First-principles data

LAK gives tetragonal Al2Ag2La (I4/mmm) (at p = 3 GPa) a volume of 22 Å³ per atom.

HSE06+D3 gives tetragonal osmium(VIII) oxide (OsO4) (I-42m) (at p = 6 GPa) a volume of 13 Å³ per atom. In the lab, OsO4 (C2) at ambient pressure shows a volume of 16.43 Å³/atom (diffraction).

PET-OMAD-S (machine-learned potential) gives orthorhombic Si4CGe3 (Amm2) a volume of 18 Å³ per atom.

r2SCAN+D3(BJ)-ATM+SOC predicts that RbCdCl3 (P63/mmc) (-1.5% biaxial strain in the (10-10) plane) has a volume of 28 Å³ per atom. As measured, unstrained RbCdCl3 (Pnma) has a volume of 26.90 Å³/atom (diffraction).